Simulation summary

With r²SCAN, we obtain for the (010) surface of NiCu3 in Cmmm (ending in NiCu over 2 Cu) a work function of 4.82 eV. Calculations on interstitial O in high-temperature clinoenstatite (MgSiO3) in C2/c with HSE yield a (1+/0) CTL above the VBM of 1.07 eV, a (1+/0) CTL below the CBM of 5.52 eV, a (0/1-) CTL above the VBM of 2.94 eV, a (0/1-) CTL below the CBM of 3.65 eV, a (1-/2-) CTL above the VBM of 2.99 eV and a (1-/2-) CTL below the CBM of 3.59 eV. In experiments on Cu2SiS3 (Cc), the band gap is 2.56 eV (powder). Calculations on monoclinic Cu2SiS3 in Cc, No. 9 with r²SCAN yield a calculated minimum direct band gap of 1.62 eV. With r²SCAN, we obtain for the (001) surface of UPd2Ge2 in I4/mmm, No. 139 (outermost layer a half-occupied layer of U, subsurface Ge) a surface energy σ of 1.40 J m-2. Calculations on the (010) surface of auric oxide in Fdd2, No. 43 (outermost layer O, subsurface Au) with r²SCAN yield a surface energy σ of 1.44 J m-2. Calculations on the point defect C_Si in zinc-blende silicon carbide (in the growth limit that most favours this defect) with r2SCAN with HSE06 band edges yield a formation energy for EF in the middle of the band gap of 3.31 eV. With r2SCAN with HSE06 band edges, we obtain for Zr on Pr's site in Pr2O2Te in I4/mmm (remark: further charges may be stable) a zero-phonon line for hole capture in charge state 0 of 1.61 eV, a Franck–Condon shift for hole capture at charge 0 of 0.41 eV, an average phonon energy ⟨ħω⟩ for hole trapping at a defect of charge 0 of 50 meV, a classical barrier ΔEb for non-radiative hole capture in the 0 charge state of 0.88 eV, a free-to-bound emission peak (radiative hole capture, initial q = 0) of 1.20 eV and a PL FWHM (300 K, hole capture, initial charge 0) of 0.39 eV. Calculations on belloite (Cu(OH)Cl) with r2SCAN+rVV10 yield a magnetic moment per atom of 0.00 μ_B/atom. With RPA+ on HSE06's orbitals, we obtain for migration of the Ge_Al–v_Al pair in θ-aluminum oxide (doubly negative) (remark: this method missed its lab check) an energy barrier to migration along [0 1 0] of 3.10 eV. With r²SCAN, we obtain for the (001) surface of Cu7Ag in Pmmm (ending in half a plane of Ag over Cu) a surface energy σ of 1.40 J m-2. Calculations on the (103) surface of LaFe2Si2 in I4/mmm, No. 139 (outermost layer Fe, subsurface Si) with r²SCAN yield a work function of 3.65 eV. Calculations on the (10-11) surface of yttrium trifluoride in P-3c1, No. 165 (outermost layer F, subsurface a half-occupied layer of F, a half-occupied layer of F and Y, from the bulk band edges) with r²SCAN yield an electron affinity χ of 1.05 eV. With r²SCAN, we obtain for the v_N-O_N associate in c-boron nitride (remark: O_N–v_N can rearrange into a lower defect) a (2+/0) CTL above the VBM of 2.48 eV. Calculations on the (10-10) surface of URhIn in P-62m, No. 189 (outermost layer a half-occupied layer of URhIn, subsurface In) with r²SCAN yield a surface energy σ of 1.28 J m-2. With r²SCAN, we obtain for the neutral point defect v_Sr in Sr3ZnPtO6 in R-3c, No. 167 (Sr-rich chemical potentials) a defect formation enthalpy ΔHf of 7.70 eV. With r²SCAN, we obtain for Mn and Pd on each other's sites in MnPdGe in P-62m (charge: 0) a swap energy ΔE_swap for two nearby atoms of 0.58 eV. Calculations on a random alloy of CuBS0.5Se1.5 in I-42d with r²SCAN yield a heat of mixing of 9.6 meV atom⁻¹, an alloy interaction parameter of 0.103 eV per shared site, a mass per unit volume of 5.37 g cm⁻³ and a unit-cell volume increase over the Vegard value of 0.0 %. Calculations on TiBi in P4/nmm with r2SCAN+rVV10 yield a relaxation strain of the exfoliated layer of 0.0 %, a bulk layer spacing d of 7.80 angstrom and a shortest interlayer contact distance d_min of 4.12 angstrom. Calculations on F on O's site in Sr4Bi2O9 in P21/c (site 4e at 0.09 0.21 0.55, in equilibrium with the phases into which the crystal would decompose) with r2SCAN with HSE06 band edges yield an E_f(q = +1, EF = E_VBM) of -1.38 eV. Calculations on the point defect Zr_Lu in Lu3B5O12 in Pmna, No. 53 (Wyckoff 4e, x = 0.13, y = 0, z = 0) with r2SCAN with HSE06 band edges yield a (1+/0) CTL above the VBM of 4.90 eV, a (1+/0) CTL below the CBM of 2.27 eV, a (0/1-) CTL above the VBM of 7.07 eV and a (0/1-) CTL below the CBM of 0.10 eV. Calculations on the point defect F_O in Ba4Ti3O10 in Fmm2, No. 42 (Wyckoff 8c, x = 0, y = 0.2, z = 0.52, in the chemical potential limit that most favors the defect) with r2SCAN with HSE06 band edges yield a formation energy for EF in the middle of the band gap of -1.53 eV. Calculations on the (001) surface of α-Sr2V2O7 in P-1 (ending in O over SrO3 and, on the other side, ending in O over O and SrO2) with r²SCAN yield a mean surface energy γ of 0.47 J m-2, an energy of filled surface states above the top of the valence band of 0.24 eV, a surface LUMO depth below the bulk conduction band minimum of 0.17 eV and an average of the principal surface stresses (mean of both faces, tension positive) of 0.5 N/m. With r²SCAN, we obtain for a neutral N vacancy in Sc6CN2 in C2/m (N-rich) an unrelaxed defect formation energy of 5.16 eV. Calculations on the (101) surface of SrAg2Sn2 in I4/mmm (ending in half a plane of Sr over Ag) with r²SCAN yield an outward displacement of the outermost Sr atoms relative to the slab centre of -0.49 angstrom.